Calculated properties

## NaBiTi2O6 in R3, +1.6% uniaxial strain along [0001], other dimensions held
GGA-PBEsol results
lowest optical phonon frequency at Γ (imaginary shown as negative): 98.82 cm⁻¹
average high-frequency dielectric constant: 6.514
orientationally averaged refractive index in the long-wavelength limit: 2.552
birefringence Δn (n_e − n_o): -0.235
expt.: Na0.5Bi0.5TiO3 (alloy, R3c): refractive index = 2.346 (film, at 2066 nm, ellipsometry)

## trigonal Zr₂Mo₂Se₃Te₅ in P3m1, fixed W₂Mo₂Se₃Te₅ cell
GGA-PBE results
computed energy gap: 0.0 eV

## B1 RbCl
GW (G0W0@LDA) results
computed energy gap: 7.7 eV
expt.: band gap = 8.29 eV

## 1T-SnSe2 in P-3m1, at 1 GPa
rSCAN results
computed direct band gap: 1.103 eV
expt.: SnSe2 (CdI2 type (C6), P-3m1) at ambient pressure: smallest direct gap = 1.62 eV (direct transition, optical absorption)

## CrVO3 in R32
WC results
net magnetization: 0.0 μB/atom

## monoclinic Ir₂Pd₂GeSi₃ in Pm
GGA-PBEsol results
average volume per atom: 15 A^3/atom

## trigonal MgCd₂O₃ in P3m1
GGA-PBE results
E_f: -1.5 eV per atom

## YSc2CrO6 in Cmc21
PBE+U results
average volume per atom: 12 A^3/atom

## Zn4SSe2Te in Pmm2, +1% uniaxial strain along [100]
vdW-DF-cx results
strain energy per atom: 0.450 meV per atom
axial stress under uniaxial loading (tensile positive): 0.598 GPa

## cubic Sr₂HfPbO₆ in Fm3̄m
MACE-MPA-0 (machine-learned potential) results
bulk modulus K: 144 GPa

## Al2PAs in P3m1, -2% biaxial strain in the (0001) plane
LDA results
strain perpendicular to the (0001) plane: 1.134 %

## monoclinic B₃Ta₃N₈ in Pm
PET-OMat-S+D3(BJ) (machine-learned potential) results
remark: without LO-TO splitting
highest-frequency Γ mode without LO–TO splitting: 1335 cm⁻¹

## tetragonal ScYN₂ in P4/mmm
HSE results
computed direct band gap: 0.956 eV

## tetragonal Au₃AsSe₄ in I4̄2m
PET-OMat-S (machine-learned potential) results
E_f: 0.0 eV per atom

## monoclinic InNbO₂Te₂ in P2₁, uniaxial strain ∥ [001]: -1%
GGA-PBEsol results
strain energy per atom: 0.590 meV per atom
axial stress under uniaxial loading (tensile positive): -0.754 GPa

## hexagonal NaLiSe₂ in P6₃/mmc
r²SCAN results
density ρ: 3.499 g cm⁻³
nearest-neighbor distance averaged over all atoms: 2.681 Å
cell parameter a: 4.487 Å
c-axis lattice parameter: 10.23 Å
first-shell ⟨d⟩ at the Se site: 2.472 Å

## tetragonal VFeNiSi in I4̄m2, pressurized to 12 GPa
GGA-PBE results
mean density of states in a window of roughly ±0.4 eV centred on E_F: 0.996 states/eV per atom
largest local spin magnetic moment μ_spin: 0.973 μ_B

## trigonal InGaPSb in P3m1, +1.2% equibiaxial strain in (0001)
RPBE results
computed energy gap: 0.0 eV

## orthorhombic Cu₂GeSe₃, under biaxial strain of +1% in the (001) plane, other dimensions fixed
GGA-PBEsol results
remark: doubtful
average in-plane normal stress (+ tensile, − compressive): 1.404 GPa

## cubic SnSi₂ in Fm3̄m
r²SCAN results
mean density of states in a window of roughly ±0.2 eV centred on E_F: 0.556 states/eV per atom
avg. Fermi velocity v_F: 11.76 10⁵ m/s
relative energy vs. the P3m1 polymorph: 732.7 meV per atom

## monoclinic NbWO₄ in P2₁/c, pressurized to 4 GPa
PET-OMat-S (machine-learned potential) results
average volume per atom: 11 A^3/atom

## orthorhombic Ba₄CoTaO₈ in Cmmm
PBE+U results
E_f: -3.0 eV per atom

## PbSi4C3Ge2 in R3m, at 6 GPa
r2SCAN+rVV10 results
average volume per atom: 14 A^3/atom

## Fe3Co2 in I4/mmm, +2.25% biaxial strain in the (001) plane
PET-OMat-S (machine-learned potential) results
average volume per atom: 12 A^3/atom

## tetragonal HfZr₂Ti₂N₅ in I4/mmm
GGA-PBE results
average volume per atom: 11 A^3/atom

## SrAgMnAs2 in I-4m2
GGA-PBEsol results
average volume per atom: 21 A^3/atom

## tetragonal CaHg₂P₂ in I4/mmm
LDA results
average volume per atom: 21 A^3/atom

## trigonal MgNiO₂ in P3m1
SevenNet-0 (machine-learned potential) results
bulk modulus K: 155 GPa

## monoclinic NbPtNi₂Si₄ in Pm
revTPSS results
mean density of states in a window of roughly ±0.2 eV centred on E_F: 0.411 states/eV per atom

## cubic AlF₃ in Pm3̄m
GGA-PBE results
E_f: -3.5 eV per atom
expt.: AlF3 (R-3c): formation enthalpy = -1510.4 kJ/mol (single crystal, 298.15 K, fluorine combustion calorimetry)

## layered α-LiAlO₂
LDA results
average volume per atom: 8 A^3/atom
expt.: LiAlO2 (P41212): volume = 10.43 Å³/atom (345 K, diffraction)

## Ir8GeSi7 in R3
vdW-DF-cx results
remark: doubtful: it includes the strain energy of another functional's geometry
E_f: -0.5 eV per atom